CaLa2CoO6 [R-3] was studied in r2SCAN+U, where its formation enthalpy equals -2.86 eV/atom. Fe3Al8 [C2/c] was studied in r²SCAN, where its formation enthalpy equals -0.22 eV/atom. Within r²SCAN, Fe3CoGa [Cm] is found to have a formation enthalpy of -0.12 eV/atom. CuIn5Te8 [P-42m] was studied in r2SCAN+rVV10, where its formation enthalpy equals -0.40 eV/atom. Within r²SCAN, Sc3Ni2Zn3 [Cmcm] is found to have a formation enthalpy of -0.38 eV/atom. ilmenite CoMnO3 was studied in r²SCAN, where its formation enthalpy equals -1.74 eV/atom. Within r²SCAN, Mg2HgS3 [Cmc21] is found to have a formation enthalpy of -1.17 eV/atom. Within r²SCAN, ordered Zr0.125Ti0.875N [Fm-3m] is found to have a formation enthalpy of -1.91 eV/atom. Within r²SCAN, ScTi4N5 [Immm] is found to have a formation enthalpy of -1.98 eV/atom. Within optB86b-vdW, PtTe [R-3m] is found to have a formation enthalpy of -0.31 eV/atom. Within PBE0, CaHfBr6 [P-31m] is found to have a formation enthalpy of -1.81 eV/atom. A15 Nb3Al was studied in r²SCAN, where its formation enthalpy equals -0.23 eV/atom. In the lab, it shows a formation enthalpy of -77 kJ/mol (powder, 298 K, Knudsen effusion vapour pressure). Cs3GeTe3 [C2/c] was studied in r²SCAN, where its formation enthalpy equals -1.01 eV/atom. BaZn2Ge2 [I4/mmm] was studied in r²SCAN, where its formation enthalpy equals -0.45 eV/atom. Within r²SCAN, Fe3Al [I4/mmm] is found to have a formation enthalpy of -0.16 eV/atom. As measured, Fe3Al (Fm-3m) has a formation enthalpy of -78 kJ/mol (assessed experimental data). BiPtS [P213] was studied in r²SCAN, where its formation enthalpy equals -0.36 eV/atom. ThCuPO [P4/nmm] was studied in r2SCAN+rVV10, where its formation enthalpy equals -2.21 eV/atom. Within r2SCAN+rVV10, MnSn4 [I4/mmm] is found to have a formation enthalpy of 0.01 eV/atom. Within r²SCAN, Ca2In5Bi [P4/mmm] is found to have a formation enthalpy of -0.42 eV/atom. HfTi2N4 [Fd-3m] was studied in r²SCAN, where its formation enthalpy equals -1.65 eV/atom. Within HSEsol, TaIBr4 [P-1] is found to have a formation enthalpy of -0.93 eV/atom. Within r2SCAN+rVV10, SiSeS [Ima2] is found to have a formation enthalpy of -0.61 eV/atom. Within r²SCAN, clinopyroxene LiGe2VO6 is found to have a formation enthalpy of -2.12 eV/atom. Within r²SCAN, Ta3Al [Pm-3n] is found to have a formation enthalpy of -0.15 eV/atom. In experiments on Ta3Al (phase not stated), the formation enthalpy is -37.2 kJ/mol (298 K, Knudsen effusion mass spectrometry).